Computed values

Formula; Symmetry; System; Method; Remark; Result; expt.
Cu3Au-type Ni3Sn; -; iridium substitutional on nickel, 8.33% Ir; DFT (r2SCAN); -; "a-axis lattice constant 3.718 angstrom; mean distance between the dopant and its 12 nearest neighbours 2.659 angstrom; change in cell volume per atom 2.430 %"; -
TaV5C6; No. 12; -; DFT-PBEsol; -; computed band gap 0.00 eV; -
Ta2WMoC4 (11-20) surface; No. 156; 4.4 Å film; DFT-PBEsol; -; E_surf 3.45 J m⁻²; -
Al3Ga3N5P; P1; -; B1WC; -; computed band gap 2.90 eV; -
IrNi5; No. 189; neutral vacant iridium site, 36-atom cell, Ir-rich; BEEF-vdW; doubtful: it includes the strain energy of another functional's geometry; defect formation enthalpy ΔHf 1.17 eV; -
Pt5Cu (100) surface; No. 12; 11.6 Å film; DFT-PBEsol; -; density of states within about 0.2 eV of the Fermi energy 1.291 states/eV per atom; -
Ti6AlSn; No. 164; -; hybrid DFT (HSE06); -; density of states within about 0.4 eV of the Fermi energy 0.609 states/eV per atom; -
Ti4N3; No. 166; -; DFT (r2SCAN); -; "a-axis lattice constant 2.992 angstrom; unit-cell parameter c 28.91 angstrom; density 5.189 g/cm³; average nearest-neighbour interatomic distance 2.096 angstrom; min. internuclear distance 2.081 angstrom"; -
MnRhCl6; No. 5; 2D form, 2 layers; hybrid DFT (HSE06); -; computed band gap 1.30 eV; -
Ca2Rh3P; No. 166; neutral calcium-on-rhodium antisite defect, 24-atom cell; hybrid DFT (HSE06); -; density of states within about 0.4 eV of the Fermi energy 0.328 states/eV per atom; -
perovskite Ti3AlC; -; -; DFT (r2SCAN); -; "νH 0.228; polycrystalline longitudinal elastic wave velocity vl 8.549 km s⁻¹; polycrystalline transverse sound velocity 5.072 km s⁻¹; Debye temperature from elastic constants 686.2 K"; Poisson's ratio = 0.25 (powder)
In2GaAl2As5; No. 5; -; DFT (r2SCAN); -; computed direct band gap 1.221 eV; -
Ti3In (001) surface; No. 59; 10.5 Å film; r2SCAN+rVV10; -; computed band gap 0.00 eV; -
BaHfWN4; No. 11; oxygen substitutional on nitrogen (site 1 of 3), 1 in 16; DFT (r2SCAN); -; "a-axis lattice constant 5.764 angstrom; b-axis lattice constant 5.876 angstrom; unit-cell parameter c 7.358 angstrom; avg. dopant–NN distance 1.847 angstrom; change in cell volume per atom 0.163 %"; -
Mg4IrNiIn2; P-6m2; -; HSEsol; -; density of states within about 0.4 eV of the Fermi energy 0.398 states/eV per atom; -
BaLa2Zn3; No. 123; -; DFT (r2SCAN); -; "a-axis lattice constant 3.849 angstrom; unit-cell parameter c 11.60 angstrom; density 5.908 g/cm³; average nearest-neighbour interatomic distance 3.278 angstrom; min. internuclear distance 3.211 angstrom"; -
Cd3S2Se; No. 43; chlorine substitutional on selenium, 1 in 4; SevenNet-0 (machine-learned potential); -; ΔE_sub -0.61 eV; -
Au2Ag7; No. 162; -; HISS; -; volume 17.6 Å³ per atom; -
Ti3RhCo5Ir3; No. 10; -; mBEEF; doubtful: it includes the strain energy of another functional's geometry; heat of formation -0.47 eV/atom; -
Pt2Ga2Al (0001) surface; No. 164; 10.3 Å film; hybrid DFT (HSE06); doubtful: it includes the strain energy of another functional's geometry; E_surf 1.29 J m⁻²; -
MgVGaO4; No. 74; neutral vacant oxygen site (next to 1 Ga, 1 Mg and 2 V), 28-atom cell; DFT (r2SCAN); doubtful; density of states within about 0.4 eV of the Fermi energy 0.114 states/eV per atom; -
Cu2GeSSe2 (100) surface; No. 36; 17.3 Å film; vdW-DF2; -; ionization potential 5.17 eV; -
RbCl2; I4/mmm; (100) surface, 6.7 Å film; DFT (r2SCAN); -; electron affinity χ 4.03 eV; -
Hf2ZrS2Se4; -; neutral Hf vacancy in a sheet, 27-atom cell; DFT-PBEsol; doubtful: the cell, or its vacuum, may be too small for this result; ionization potential 5.86 eV; -
Cr2Te2BrI; No. 25; 2D form, 1 layer; r2SCAN+D3(BJ); doubtful; vacuum work function 5.79 eV; -
MgZn5O6; No. 3; neutral vacant zinc site (site 3 of 3), 24-atom cell; PBEsol+D3(BJ); -; "total magnetization of the cell 1.987 μB; largest atomic spin magnetic moment 0.392 μB"; -
Cu2HgSnS4 (110) surface; No. 31; 10.1 Å film; hybrid DFT (HSE06); -; computed direct band gap 1.328 eV; bulk Cu2HgSnS4 (I-42m): optical gap = 0.9 eV (at an unstated temperature)
Ta2Nb2Ru; No. 139; scandium substitutional on tantalum, 1 in 10; r2SCAN+SOC; -; density of states within about 0.4 eV of the Fermi energy 0.673 states/eV per atom; -
LaSbO4 (001) surface; No. 15; 8.2 Å film; hybrid DFT (HSE06); -; E_surf 1.06 J m⁻²; -
KTl (11-20) surface; No. 194; 10.7 Å film; PET-OMat-S (machine-learned potential); -; E_surf 0.21 J m⁻²; -
Pb2SnS2Te; P-3m1; -; hybrid DFT (HSE06); -; volume 28.3 Å³ per atom; -
Rb2NiBr5 (100) surface; No. 107; 18.6 Å film; DFT (r2SCAN); -; computed band gap 0.61 eV; -